formula; symmetry; system; measured; functional; remark; top zone-centre optical mode [cm⁻¹]
InGa3P3Sb; R3m, No. 160; -; -; r2SCAN; without LO-TO splitting; 365
Li2MgZnN2; R3m; +4.5% shear strain between [11-20] and [1-100]; -; r2SCAN; without LO-TO splitting; 570
Mo2C; P-3m1, No. 164; -; -; PBEsol; without LO-TO splitting; 624
BaMgAg2V2O8; P-3; +2.25% uniaxial strain along [1-100]; -; PBEsol; without LO-TO splitting; 868
Hf2ZrNbN4; P3m1, No. 156; -; -; MACE-MPA-0 (machine-learned potential); without LO-TO splitting; 614
CsRbMg2Sb2; P4mm, No. 99; -; -; PBEsol; without LO-TO splitting; 255
NbW2Mo5; I4/mmm, No. 139; -; -; PBEsol; without LO-TO splitting; 284
Ba2SrNAs; P4/mmm, No. 123; -; -; optPBE-vdW; without LO-TO splitting; 166
AgZn2InSe4; I-42m; -; -; SevenNet-0 (machine-learned potential); without LO-TO splitting; 196
Pt5GaP; P4/mmm, No. 123; -1.5% uniaxial strain along [110]; -; PBEsol; without LO-TO splitting; 368
ZnV2O6; Amm2; -; ZnV2O6 (C2/m): highest zone-centre phonon = 914 cm⁻¹ (powder, Raman); WC; without LO-TO splitting; 1075
ordered Ge0.25Sn0.625Si0.125; Cmm2, No. 35; -; -; SevenNet-0 (machine-learned potential); without LO-TO splitting; 330
AgTlSe2; R-3m, No. 166; -; -; MACE-MPA-0 (machine-learned potential); without LO-TO splitting; 112
GaAl2BSb4; Pmm2, No. 25; -; -; PET-OMat-S (machine-learned potential); without LO-TO splitting; 492
K2SeCl4; I4/mmm, No. 139; on the lattice of K2TeCl4; -; vdW-DF2; without LO-TO splitting; 226
Ca2PdAu; Fm-3m, No. 225; +1% biaxial strain in the (110) plane; -; HSE06; without LO-TO splitting; 209